HSE06 hybrid DFT gives Sc₂NbSi₂ in P4/mbm, No. 127 a ΔEf of -0.75 eV per atom. HSE06 hybrid DFT gives HfZr5Al3N3 in Cm a theoretical energy band gap of 0.00 eV. r2SCAN meta-GGA predicts that FrRbAg2Se2 in C2/m has an a-axis lattice constant of 7.933 Å, a unit-cell edge length b of 4.584 Å, a lattice parameter c of 10.45 Å, a mass density of 5.960 g/cc, a mean nearest-neighbour distance of 3.002 Å and an average distance d_avg from Se to the 3 nearest atoms of 2.646 Å. sX-LDA gives Hf2N2S in Immm (-3.6% uniaxial strain along [010]) a theoretical energy band gap of 2.75 eV. DFT (PBEsol) gives CuGaC₄N₄ in P4̄3m, No. 215 (+1.5% strain along [111], no Poisson relaxation) (remark: without LO-TO splitting) a highest optical phonon frequency at Γ of 2226 cm^-1. MACE-MPA-0 (machine-learned potential) gives ZrV₂N₃ in R32, No. 155 a ΔEf of -1.18 eV per atom. r2SCAN meta-GGA predicts that Ti₄O in Pm3̄m, No. 221 (in the Zr₄O lattice) (remark: without LO-TO splitting) has a highest optical phonon frequency at Γ of 273 cm^-1. DFT (PBEsol) gives MgCd₂ZnSO₃ in Pm, No. 6 (+1.6% uniaxial strain parallel to [010]) a cell volume per atom of 15.7 A^3/atom. r2SCAN meta-GGA gives HfThCl₈ in I4̄m2, No. 119 (remark: without LO-TO splitting) a highest optical phonon frequency at Γ of 348 cm^-1. r2SCAN+D4 gives La₂S₂BrI in Pmm2, No. 25 (remark: doubtful) an average electron effective mass of 2.43 mₑ. DFT (PBEsol) gives Rh₂ZnGe in P4/mmm, No. 123 a ΔEf of -0.50 eV per atom. DFT-LDA predicts that Cu₂ZrP₂ in P3̄m1, No. 164 (+4.5% strain along [0001], no Poisson relaxation) has a theoretical energy band gap of 0.00 eV. DFT (PBEsol) gives HgTl₂Cl₂ in I4/mmm, No. 139 a cell volume per atom of 34.4 A^3/atom. DFT-LDA gives Ca₂Co₃Au in R3̄m, No. 166 a magnetic moment of 0.52 μ_B/atom. HISS gives Ga₄P₃Sb in I4̄2m, No. 121 (in the In₄P₃Sb lattice) a theoretical energy band gap of 0.47 eV. DFT (PBEsol) gives AgAuIn2Bi2 in F222 (remark: without LO-TO splitting) a highest optical phonon frequency at Γ of 157 cm^-1. DFT (PBEsol) predicts that Mg2CuAl in Amm2 has a bulk modulus of 62 GPa. HSEsol+SOC gives SrCaZnTeO₆ in Cm, No. 8 a min. optical phonon freq. at Γ (imag. as negative) of 24.21 cm^-1. rVV10 gives HfPtSSe₃ in P3m1, No. 156 (at 6 gigapascals) a cell volume per atom of 21.0 A^3/atom. r2SCAN meta-GGA predicts that Ni₂Sn in Pmmn, No. 59 has a N(E) within ~0.2 eV of EF of 0.438 states/eV per atom, a free-carrier plasma energy averaged over all directions of 4.147 eV and a directionally averaged resistivity–mean free path product of 14.43 10⁻¹⁶ Ω m². WC predicts that CuGa3P2Te2 in P-4m2 (on the lattice of CuGa3P2Se2) has a theoretical minimum vertical band gap of 0.248 eV. r2SCAN meta-GGA gives La₂SbSe in P4/mmm, No. 123 a cell volume per atom of 32.0 A^3/atom. r2SCAN+D3(BJ)-ATM gives Y₂PtCu in P4/mmm, No. 123 a cell volume per atom of 20.7 A^3/atom. EAM (force field) predicts that L10 AuCu in P4/mmm, No. 123 has a cell volume per atom of 14.1 A^3/atom. Experiment gives AuCu (P4/mmm) a volume of 14.39 Å³/atom (diffraction). rVV10 gives Ta2Nb2S7Se in P3m1 (remark: without LO-TO splitting) a highest optical phonon frequency at Γ of 385 cm^-1. rVV10 gives GeSc₂SeTe₃ in R3m, No. 160 a min. optical phonon freq. at Γ (imag. as negative) of 27.18 cm^-1. LDA (VWN) predicts that NbMoS₄ in Pm, No. 6 has a theoretical energy band gap of 0.00 eV. DFT (PBEsol) gives La₆IrO₁₂ in R3̄, No. 148 an a-axis lattice constant of 10.22 Å, a lattice parameter c of 9.845 Å, a mass density of 6.808 g/cc and a mean nearest-neighbour distance of 2.186 Å. r2SCAN meta-GGA gives TiNb₃Pd₈ in Immm, No. 71 an average distance d_avg from Ti to the 10 nearest atoms of 2.755 Å. r2SCAN+rVV10 gives Ta₂V₂WMo in P4mm, No. 99 a ΔEf of -0.07 eV per atom. DFT (PBEsol) gives Hf₃ZrCN₃ in Pmmm, No. 47 a N(E) within ~0.2 eV of EF of 0.297 states/eV per atom, a shear modulus (VRH average) of 181.0 GPa, a Young's modulus (Voigt–Reuss–Hill average) of 444.3 GPa, a Poisson's ratio (Voigt–Reuss–Hill average) of 0.227, a longitudinal sound speed in the polycrystalline material of 6.522 km/s and a shear sound speed (polycrystalline) of 3.874 km/s. HSE06 hybrid DFT gives C15 TaV2 in Fd-3m (+0.8% biaxial strain in the (111) plane) a N(E) within ~0.2 eV of EF of 1.129 states/eV per atom, an E_strained − E_unstrained of -0.644 meV atom⁻¹ and an average in-plane stress (tensile positive) of 0.263 GPa.